Simulation summary

According to r2SCAN, tetragonal Ti4MnIr (P4/mmm) has a density of states within about 0.2 eV of the Fermi level of 0.979 states/eV per atom, a spin polarisation near the Fermi level of -33.93 % and a largest spin moment on one atom of 1.637 μB.

According to vdW-DF-C09, tetragonal NbAu4(110) surface (I4/m) (9.0 Å film) has a density of states within about 0.2 eV of the Fermi level of 0.648 states/eV per atom.

At the PBEsol level, a slab model of the (100) surface of CaMn2NP (about 7 Å thick (on the ordered crystal's own axes), with Ni for the outermost Mn) shows a density of states within about 0.2 eV of the Fermi level of 0.769 states/eV per atom, a spin polarisation near the Fermi level of -17.47 % and a largest spin moment on one atom of 0.699 μB.

According to WC, the (0001) surface of Mg2In7 (P-31m) (21.9 Å film) (remark: doubtful: the k-mesh, or the interpolation on it, may be too coarse) has a density of states within about 0.2 eV of the Fermi level of 0.367 states/eV per atom.

According to PBEsol, cubic HfRuSb(110) surface (F-43m) (8.8 Å film) has a density of states within about 0.2 eV of the Fermi level of 1.016 states/eV per atom.

According to PBEsol, orthorhombic Mg2Rh3Si(010) surface (Cmmm) (12.7 Å film) has a density of states within about 0.2 eV of the Fermi level of 0.363 states/eV per atom.

At the TASK level, the (100) surface of HfAsP (P4/nmm) (10.7 Å film) (remark: doubtful) shows a density of states within about 0.2 eV of the Fermi level of 0.347 states/eV per atom.

At the LDA level, monoclinic CaMn2Bi2 (P21/m) (remark: not the ground state) shows a density of states within about 0.2 eV of the Fermi level of 0.657 states/eV per atom, a spin polarisation near the Fermi level of -20.57 % and a largest spin moment on one atom of 3.808 μB. Measurements on CaMn2Bi2 (trigonal CaAl2Si2-type, P-3m1) find an ordered moment of 3.85 μB (for Mn, neutron diffraction).

At the LDA level, a slab model of the (110) surface of Ba2MgAu (about 8 Å thick (on the ordered crystal's own axes)) shows a density of states within about 0.2 eV of the Fermi level of 1.111 states/eV per atom.

According to HSE06, rhombohedral Zr2TiVN4(11-20) surface (R3m) (6.2 Å film) has a density of states within about 0.2 eV of the Fermi level of 0.330 states/eV per atom.

According to HSE06+D3(BJ), an atomically thin sheet of 4H(a)-TaSe2 (2 layers) has a density of states within about 0.2 eV of the Fermi level of 0.654 states/eV per atom.

At the optB86b-vdW level, the (0001) surface of MgGa2 (P63/mmc) (3.4 Å film) shows a density of states within about 0.2 eV of the Fermi level of 1.349 states/eV per atom.

At the HSE06 level, a (11-20) film of MgSc2Au4In (about 12 Å thick ({110} on the underlying cubic axes), with Al for the outermost In) shows a density of states within about 0.2 eV of the Fermi level of 0.403 states/eV per atom.

According to PBEsol, NiAs-type NiPo(10-10) surface (3.6 Å film) has a density of states within about 0.2 eV of the Fermi level of 0.807 states/eV per atom.

At the HSE06 level, a slab model of the (100) surface of LaAg2Zn2 (about 8 Å thick (on the ordered crystal's own axes)) shows a density of states within about 0.2 eV of the Fermi level of 0.454 states/eV per atom.

According to MS-B86bl, monoclinic W5Cr(110) surface (C2/m) (8.9 Å film) has a density of states within about 0.2 eV of the Fermi level of 0.754 states/eV per atom.

At the PBEsol level, hexagonal Ti2TaZn6 (P6/mmm) shows a density of states within about 0.2 eV of the Fermi level of 0.735 states/eV per atom, a shear modulus (Hill average) of 85.97 GPa, a Young's modulus (Hill average) of 212.4 GPa, an elastic constant C11 of 259.3 GPa, an elastic constant C12 of 76.69 GPa and an elastic constant C13 of 80.21 GPa.

According to HSE06, tetragonal La2ScGe2(100) surface (P4/mbm) (14.9 Å film) has a density of states within about 0.2 eV of the Fermi level of 0.498 states/eV per atom.

According to HSE06, rhombohedral WCo(11-20) surface (R-3m) (4.0 Å film) has a density of states within about 0.2 eV of the Fermi level of 0.501 states/eV per atom, a spin polarisation near the Fermi level of -4.36 % and a largest spin moment on one atom of 2.014 μB.

According to MS1, ScAu5 (C2/m) has a density of states within about 0.2 eV of the Fermi level of 0.363 states/eV per atom.

According to PBEsol, tetragonal Zr2NbIn(110) surface (P4/mmm) (12.4 Å film) has a density of states within about 0.2 eV of the Fermi level of 1.162 states/eV per atom.

At the PBEsol level, ScRu4Sn3 (I4/mmm) shows a density of states within about 0.2 eV of the Fermi level of 0.206 states/eV per atom, a shear modulus (Hill average) of 101.9 GPa, a Young's modulus (Hill average) of 260.5 GPa, an elastic constant C11 of 333.1 GPa, an elastic constant C12 of 129.7 GPa and an elastic constant C13 of 125.6 GPa.

According to r²SCAN+rVV10, the (001) surface of Zr2Ti2C3 (C2/m) (5.3 Å film) has a density of states within about 0.2 eV of the Fermi level of 0.871 states/eV per atom.

According to HLE17, a slab model of the (101) surface of MoCr8 (about 8 Å thick ({310} on the underlying cubic axes), with W for the outermost Cr) has a density of states within about 0.2 eV of the Fermi level of 1.107 states/eV per atom.